| Compound | Space group | Case | experiment | Functional | Remark | Calculated band gap [eV] |
|---|---|---|---|---|---|---|
| Mg5Ir2Pt | I4/mcm | - | - | DFT-r2SCAN | - | 0.0 |
| half-Heusler LiMgP | - | start: r²SCAN | band gap = 2.43 eV (optical) | GW (G0W0@r²SCAN) | - | 2.7 |
| Na3B3O4(OH)4 | Cc | - | - | an optimally tuned hybrid | - | 9.0 |
| half-Heusler NaZnAs | - | - | - | DFT-HSE06 | - | 0.8 |
| ordered Na2.5Li0.5Sb | P4/nmm | - | - | r²SCAN+rVV10 | - | 1.2 |
| CuAs2P2Br | P-1 | - | - | DFT-r2SCAN | - | 0.7 |
| Pt2HfSn | P6_3/mmc | - | - | DFT-PBE | - | 0.0 |
| SrHfV2O8 | C2/m | - | - | DFT-r2SCAN | - | 3.5 |
| HfVW | Imma | - | - | DFT-PBE | - | 0.0 |
| Mg2SnS4 | I-4 | - | Mg2SnS4 (orthorhombic, Pnma): band gap = 2.05 eV (approximate) | r²SCAN+rVV10 | - | 2.6 |
| LiCaBi | F-43m | - | - | DFT-HSE06 | - | 1.9 |
| FeNiBe4 | P4/mmm | - | - | DFT-r2SCAN | - | 0.0 |
| strontium carbonate | P2_1/m | - | - | DFT-PBE | - | 4.6 |
| TlSnS2 | P-3m1 | - | - | DFT-PBEsol | - | 0.0 |
| thallous oxide | R-3m | - | - | DFT-HSE06 | - | 0.8 |
| CrFeBe4 | P-3m1 | - | - | DFT-HSE06 | - | 0.0 |
| Li2HgSn | F-43m | - | - | DFT-HSE06 | - | 0.0 |
| BeScAlS4 | Pnma | - | - | HSE06 with spin-orbit coupling | - | 2.6 |
| LiCaNi3In | P6_3mc | - | - | DFT-PBE | - | 0.0 |
| CsPbClF2 | P4/mbm | - | - | DFT-HSE06 | - | 3.6 |
| BaTaS3 | P6_3/mmc | - | - | DFT-HSE06 | - | 0.0 |
| tin(II) metaphosphate | C2 | - | - | DFT-PBE | - | 4.2 |
| hexagonal β-copper thiocyanate | - | - | band gap = 3.6 eV | DFT-HSE06 | - | 3.2 |
| NiMnTiO4 | Imma | - | - | r²SCAN+U | - | 1.7 |
| Ge | P3m1 | - | - | DFT-r2SCAN | - | 0.0 |
| KNaCdTe2 | I-4m2 | - | - | DFT-HSE06 | - | 1.8 |
| BiPtS | C2/c | - | - | DFT-HSE06 | - | 0.5 |
| rubidium calcium chloride | R-3c | start: r²SCAN | - | GW (G0W0@r²SCAN) | - | 8.6 |
| GeVO4 | I4_1md | - | - | DFT-PBE | - | 0.3 |
| Rb3MgH5 | I4/mcm | - | - | DFT-r2SCAN | - | 3.5 |
| NaNdTe2 | I4_1/amd | - | - | DFT-HSE06 | 4f levels left out | 1.6 |
| mercurous tungstate | C2/c | - | - | DFT-HSE06 | - | 2.6 |